According to PBEsol, dhcp Ag (under uniaxial strain of +1.5% in the [1-100] direction) has an electronic DOS in a window of about ±0.2 eV centered on the Fermi energy of 0.273 states/eV per atom, a mean Fermi speed of 13.52 10⁵ m/s, an energy relative to the unstrained structure of 1.208 meV/atom and a tension-positive uniaxial stress of 1.579 GPa.
At the PBE level, MgBi2SnO6 in Cm (at 2.5 GPa) shows a calculated bandgap energy of 2.7 eV.
According to PBEsol, a sheet of SbCl3 (remark: doubtful) has a mh* (harmonic average over directions) of 3.650 m_0.
At the PBEsol level, TiSiN2O in Cc ((001) biaxial strain, ε = +1.2%) shows a cell volume per atom of 14 A^3/atom.
At the GFN1-xTB (tight binding) level, W2S3Se in Pmm2 (+1% uniaxial strain along [001]) shows a calculated bandgap energy of 1.5 eV.
According to rigid-ion Morse (force field), cubic SrTiO3 in Pm-3m has an isotropic shear modulus μ (Hill approximation) of 96.33 GPa, an aggregate Young's modulus Y (VRH) of 242.8 GPa, a single-crystal elastic constant C11 of 255.2 GPa, a single-crystal elastic constant C12 of 125.9 GPa, a single-crystal elastic constant C44 of 125.9 GPa and a Poisson's ratio (Voigt–Reuss–Hill average) of 0.261. When it is measured, the shear modulus is 116.78 GPa (perovskite, 298 K, Hill average of single-crystal elastic constants, ultrasonic pulse), the Young's modulus is 285 GPa, the C11 is 318 GPa (cubic, single crystal, 298 K), the C12 is 105 GPa (cubic), the C44 is 127 GPa (cubic) and the Poisson's ratio is 0.23.
At the PET-MAD-S 1.6 (machine-learned potential) level, Cu6SeS5 in P3m1 (+1.5% shear strain between [0001] and [1-100]) shows an energy relative to the unstrained structure of 0.103 meV/atom and a stress in shear of 0.164 GPa.
According to PET-OMat-S (machine-learned potential), WAs in P6_3mc has an E_f of 0.4 eV per atom.